First-principles data

When Mn2IrAl (Pnma) is calculated with r2SCAN, the volume is 14 Å³ per atom.

When CaGe2Bi2 (P6_3/mmc) is calculated with r2SCAN, the energy of formation is -0.2 eV per atom.

We ran r2SCAN on Ca3ZrO5 (Cmc2_1) and found that its density is 3.98 g/cm³, its energy above competing phases is 38 meV/atom and its cohesive energy is 6.30 eV/atom.

When Ba2CePdO6 (Fm-3m) is calculated with HSE06, the theoretical band gap is 3.4 eV.

We ran PET-MAD, harmonic, on a structure that the potential relaxed and DFT didn't on InRhTiO5 (P2_1/c) and found that its lowest optical phonon at Γ (negative if imaginary) by a learned potential is 61 cm⁻¹, its highest phonon at Γ without the LO shift by a learned potential is 907 cm⁻¹, its lowest phonon among the waves that double the cell (negative if imaginary) by a learned potential is 38 cm⁻¹, its most imaginary phonon (negative, or 0 if there is none) by a learned potential is 0 cm⁻¹, its top of the phonon spectrum by a learned potential is 931 cm⁻¹ and its mean phonon frequency by a learned potential is 366 cm⁻¹.

We ran r2SCAN on CuRuO3 (Cmmm) and found that its volume is 11 Å³ per atom.

When the (113) surface of ZrMnPd6 (P4/mmm) is calculated with r2SCAN, the work function is 4.5 eV.

We ran HSE06 on Ca2Cu5Co4AuGe4O24 (P222) and found that its theoretical least direct gap is 1.45 eV.

When iron(II) bromide (FeBr2) (Pnma) is calculated with r2SCAN+U+rVV10, the net moment is 0.0 μB per atom. When FeBr2 (P-3m1) is measured, the saturation moment per atom is 1.416 μB (in a saturating field, 4.2 K, magnetization above the metamagnetic transition at 3.15 T).

When PrZn3WN5 (P2_1) is calculated with r2SCAN, the energy of formation is -0.6 eV per atom.

When NiZn2Al (P4/mmm) is calculated with r2SCAN, the net moment is 0.0 μB per atom.

We ran r2SCAN+DMFT at 600 K with a fixed double counting on Ni3Mo8N12 (P312) and found that its magnetic ions' share of the states at the poorer edge of the gap by DMFT, taken as 0 if there is no gap or a wide band sets it is 0.00 %.

We ran r2SCAN+U on Sr3CoTaO7 (I4mm) and found that its shear modulus is 68 GPa and its Young's modulus is 174 GPa.

We ran r2SCAN+rVV10 on ZnSnSe2 (P3m1) and found that its volume is 26 Å³ per atom.

When Sc2SnSiSe6 (P-1) is calculated with r2SCAN+rVV10, the volume is 27 Å³ per atom.

When AgBiO2 (P2_1/m) is calculated with optB86b-vdW, the volume is 18 Å³ per atom.

We ran r2SCAN on the (0001) surface of Ag2PaSbO6 (R3) and found that its surface energy is 0.2 J/m².

When the (010) surface of Cs2Ag2PaTe4 (C222) is calculated with r2SCAN+rVV10, the surface energy is 0.3 J/m².

We ran r2SCAN+rVV10 on NiRh2Sb3 (Pnma) and found that its volume is 18 Å³ per atom.

We ran r2SCAN on the (010) surface of Mn4OsIr2Ga (Pmm2) and found that its surface energy is 2.1 J/m².

We ran PBEsol on Ti2Co2NiCuIn2 (P-4m2) and found that its bulk modulus is 161 GPa.

When Ce3EuErN5 (P-3m1) is calculated with r2SCAN, the volume is 16 Å³ per atom.

We ran r2SCAN+rVV10 on Mn12As3NTe6 (Cm) and found that its density is 5.50 g/cm³ and its cohesive energy is 3.66 eV/atom.

When CaAgTe2 (P1) is calculated with r2SCAN, the volume is 30 Å³ per atom.

When Na2FeIrO6 (P21/c) is calculated with r2SCAN+U, the energy of formation is -1.3 eV per atom.

When ZnGeSiO5 (R3m) is calculated with r2SCAN, the energy of formation is -2.0 eV per atom.

When Mg2MoO5 (P-1) is calculated with r2SCAN+U, the density is 4.28 g/cm³.

We ran r2SCAN on Ti2Si5 (P-4m2) and found that its energy of formation is -0.4 eV per atom.

We ran r2SCAN on CaPrCdSbO6 (Pc) and found that its density is 6.34 g/cm³ and its energy above competing phases is -3 meV/atom.

We ran the RPA on the bulk modulus (on r2SCAN's orbitals) on chalcopyrite BeSnP2 and found that its bulk modulus by the RPA is 84 GPa.

We ran r2SCAN on Cs3Mn2Se4 (C2/c) and found that its largest atomic moment is 4.00 μB, its magnetisation is 0.00 T, its size of the spin polarisation at Fermi level is 0.00 % and its lead of parallel spins over the best other order is -45 meV per magnetic atom.

We ran r2SCAN on Hf27Si5 (P2_1/m) (no spin) and found that its energy of formation is -0.3 eV per atom.